DFT results

| Formula | Symmetry | Case | Method | Remark | Average volume per atom [Å^3/atom] | lab value |
|---|---|---|---|---|---|---|
| LiLu2Pt | Fm-3m | +1.6% uniaxial strain along [001] | SevenNet-l3i5 (machine-learned potential) | - | 20 | - |
| potassium carbide (KC) | #142 | - | DFT-LDA | - | 24 | volume = 26.00 Å³/atom (diffraction) |
| CO2 | #180 | at 3 GPa | GGA-PBEsol | - | 8 | CO2 (Pa-3) at ambient pressure: volume = 14.82 Å³/atom (150 K, diffraction) |
| titanium aluminum oxide (TiAlO3) | #161 | - | DFT-LDA | - | 9 | - |
| In2GaAlP4 | Cm | -2% biaxial strain in the (001) plane | GGA-PBEsol | - | 22 | - |
| gallium aluminum oxide (GaAlO3) | #161 | -0.75% biaxial strain in the (0001) plane | PET-OMat-S+D3(BJ) (machine-learned potential) | - | 9 | - |
| WHfS3Se | P3m1 | - | DFT-LDA | - | 19 | - |
| SnGeSb2Te5 | Cm | -1% uniaxial strain along [001] | r²SCAN | - | 33 | - |
| TiSiO4 | F-43m | at 6 GPa | WC | - | 20 | - |
| rhombohedral graphite (C) | R-3m | - | DFT-LDA | doubtful: the pseudopotential, basis or grid may have caused an error | 8 | volume = 8.74 Å³/atom (diffraction) |
| Ta2SiGe | #47 | - | PW91 | - | 17 | - |
| intermetallic Ti2AgCu | #99 | +0.75% biaxial strain in the (001) plane | PET-OMat-S (machine-learned potential) | - | 16 | - |
| cadmium tungsten carbide (Cd2WC2) | #44 | - | GGA-PBE | - | 19 | - |
| Ni2Ta2O7 | Ima2 | - | PBE+U | - | 13 | - |
| D022 VPt3 | #139 | - | GGA-PBEsol | - | 14 | volume = 14.36 Å³/atom (diffraction) |
| beta-Sn | #141 | - | GFN1-xTB (tight binding) | - | 22 | volume = 27.05 Å³/atom (diffraction) |
| InGaS3 | R-3 | -1.5% uniaxial strain along [0001] | r2SCAN+D3(BJ) | - | 20 | - |
| titanium vanadium silicide (Ti3V2Si3) | #193 | -3% biaxial strain in the (10-10) plane | r²SCAN | - | 14 | - |
| Ge2Pb9C | P3m1 | - | GGA-PBEsol | - | 34 | - |
| CdHgSeTe | #156 | - | Stillinger-Weber (force field) | - | 31 | - |
| TlAuS2 | P63/mmc | - | SevenNet-0 (machine-learned potential) | - | 23 | - |
| sodium bismuth sulfide (NaBiS2) | #141 | - | GGA-PBEsol | - | 23 | - |
| cubic BaSnO3 | - | - | GGA-PBEsol | - | 14 | volume = 13.87 Å³/atom (diffraction) |
| CuAlAs2P2 | #5 | -1% biaxial strain in the (001) plane | GGA-PBEsol | - | 18 | - |